With HSE06, we obtain for Cu(PF6)F (Imma) a calculated smallest valence-to-conduction band separation at the same k-point of 5.08 eV.
Calculations on CdBeSe2 (cadmium beryllium selenide) (Pmn21, orthorhombic) with HSE06 yield a calculated smallest valence-to-conduction band separation at the same k-point of 2.40 eV and a calculated E_gap with SO coupling of 2.35 eV.
Calculations on C9H12N4O4S (P-1, triclinic) with HSE06 yield a calculated smallest valence-to-conduction band separation at the same k-point of 3.92 eV and a calculated E_gap with SO coupling of 3.91 eV.
With HSE06, we obtain for BaBiSe3 (barium bismuth selenide) (C2/m, monoclinic) a calculated smallest valence-to-conduction band separation at the same k-point of 1.46 eV, a calculated E_gap with SO coupling of 1.03 eV and a calculated minimum direct band gap with spin-orbit coupling of 1.10 eV. When BaBiSe3 (orthorhombic BaBiSe3 type, P212121) is measured, the band gap is 0.9 eV (powder, 300 K, diffuse reflectance).
With HSE06, we obtain for RbLi(BH4)2 (Cmc21) a calculated smallest valence-to-conduction band separation at the same k-point of 7.29 eV and a calculated E_gap with SO coupling of 7.10 eV.
Calculations on Cs3Au2Br (cesium gold bromide) (P4/mmm, tetragonal) with HSE06 yield a calculated smallest valence-to-conduction band separation at the same k-point of 2.59 eV, a calculated E_gap with SO coupling of 1.98 eV and a calculated minimum direct band gap with spin-orbit coupling of 2.28 eV.
Calculations on Rb2Rh(NO3)5·H2O (P-1, triclinic) with HSE06 yield a calculated smallest valence-to-conduction band separation at the same k-point of 4.64 eV and a calculated E_gap with SO coupling of 4.63 eV.
Calculations on CsRbSn2Bi2 intermetallic (P3m1, trigonal) with HSE06 yield a calculated smallest valence-to-conduction band separation at the same k-point of 0.30 eV, a calculated E_gap with SO coupling of 0.14 eV and a calculated minimum direct band gap with spin-orbit coupling of 0.20 eV.
With HSE06, we obtain for CaLaMgTaO6 (Pc) a calculated smallest valence-to-conduction band separation at the same k-point of 5.91 eV, a calculated E_gap with SO coupling of 5.84 eV and a calculated minimum direct band gap with spin-orbit coupling of 5.84 eV.
With HSE06, we obtain for Tl2(SeH)I (P21/m, monoclinic) a calculated smallest valence-to-conduction band separation at the same k-point of 2.12 eV, a calculated E_gap with SO coupling of 1.88 eV and a calculated minimum direct band gap with spin-orbit coupling of 1.88 eV.
Calculations on CePu2N4 (cerium plutonium nitride) (Fd-3m, cubic) with r²SCAN yield a calculated smallest valence-to-conduction band separation at the same k-point of 0.15 eV and a calculated E_gap with SO coupling of 0.06 eV.
With HSE06, we obtain for Mn5Ti3O16 (Cm) a calculated smallest valence-to-conduction band separation at the same k-point of 3.34 eV.